lanthanum ferrite (LaFeO3) in Pm-3m, with the lattice vectors of LaAlO3 by DFT (PBEsol) => D(E) averaged from about 0.2 eV below to about 0.2 eV above E_F 0.489 states/eV per atom, spin polarization near the Fermi level -66.06 %, largest single-site spin moment (m_max) 2.257 μ_B [experiment: unstrained LaFeO3 (orthorhombic perovskite, Pnma): ordered moment = 4.6 μB (for Fe)]
CsCl-type nickel monoaluminide by rev-vdW-DF2 => D(E) averaged from about 0.2 eV below to about 0.2 eV above E_F 0.413 states/eV per atom, average Fermi velocity 7.433 10⁵ m/s, G_VRH 73.08 GPa, Young's modulus (Voigt–Reuss–Hill average) 190.8 GPa, stiffness matrix element C11 210.5 GPa, stiffness matrix element C12 140.3 GPa [experiment: shear modulus = 71.5 GPa (B2, 298 K), Young's modulus = 188 GPa (B2, polycrystal, 298 K, stoichiometric), C11 = 211.5 GPa (single crystal), C12 = 143.2 GPa (single crystal)]
ordered Hg3Sb1.5As0.5 in R-3m, with the lattice vectors of Cd6Sb3As by DFT (r2SCAN) (remark: doubtful) => D(E) averaged from about 0.2 eV below to about 0.2 eV above E_F 0.397 states/eV per atom
GaAlNSb in Pmm2 by revPBE => D(E) averaged from about 0.2 eV below to about 0.2 eV above E_F 0.313 states/eV per atom, average Fermi velocity 7.515 10⁵ m/s
HfTiSe2Te2, two-dimensional structure by DFT (PBE) (remark: doubtful) => D(E) averaged from about 0.2 eV below to about 0.2 eV above E_F 0.283 states/eV per atom
TiTaC2 in C2/m, +1.5% uniaxial strain along [001] by TPSS => D(E) averaged from about 0.2 eV below to about 0.2 eV above E_F 0.291 states/eV per atom
molybdenum monoarsenide (MoAs) in I4_1md by DFT (PBE) => D(E) averaged from about 0.2 eV below to about 0.2 eV above E_F 0.738 states/eV per atom, average Fermi velocity 3.372 10⁵ m/s
Hf2ZrTiN4 in P2/m by SCAN => D(E) averaged from about 0.2 eV below to about 0.2 eV above E_F 0.343 states/eV per atom
InGaNSb in P3m1, +1% biaxial strain parallel to (0001) by PBE+D3 => D(E) averaged from about 0.2 eV below to about 0.2 eV above E_F 0.200 states/eV per atom
CdSnS2 in P4mm by DFT (PBE) (remark: doubtful) => D(E) averaged from about 0.2 eV below to about 0.2 eV above E_F 0.115 states/eV per atom
BiRuO3 in R3c, -1.6% biaxial strain in the (0001) plane by DFT (PBE) => D(E) averaged from about 0.2 eV below to about 0.2 eV above E_F 0.747 states/eV per atom, E(ε) − E(0) 5.947 meV per atom, ⟨σ_∥⟩ (tension positive) -4.234 GPa
TiTaGe2 in P4/mmm by DFT (PBE) => D(E) averaged from about 0.2 eV below to about 0.2 eV above E_F 0.733 states/eV per atom, average Fermi velocity 3.804 10⁵ m/s
Co3NiSi4 in R3 by DFT (r2SCAN) => D(E) averaged from about 0.2 eV below to about 0.2 eV above E_F 0.388 states/eV per atom
PbHgTe2 in R-3m by PBE+SOC => D(E) averaged from about 0.2 eV below to about 0.2 eV above E_F 0.361 states/eV per atom, average Fermi velocity 6.612 10⁵ m/s
CoNiTe2 in P-3m1, under an applied pressure of 5 GPa by DFT (PBE) => D(E) averaged from about 0.2 eV below to about 0.2 eV above E_F 0.733 states/eV per atom, average Fermi velocity 3.495 10⁵ m/s
InBSb2 in P3m1 by DFT (PBE) => D(E) averaged from about 0.2 eV below to about 0.2 eV above E_F 0.268 states/eV per atom, average Fermi velocity 4.317 10⁵ m/s